{"formula": "Nb2MgO6", "sg": "P-42_1m, tetragonal", "xc": "MACE-MPA-0 (machine-learned potential)", "cell volume per atom [Å3/atom]": 12.1, "experiment": "Nb2MgO6 (Pbcn): volume = 11.31 Å³/atom (diffraction)"}